DFT results

## hexagonal zinc telluride (P6422, No. 181)
SevenNet-l3i5 (machine-learned potential) results
mean atomic volume: 26.6 Å³ per atom
experimental value: ZnTe (F-43m): volume = 28.08 Å³/atom (diffraction)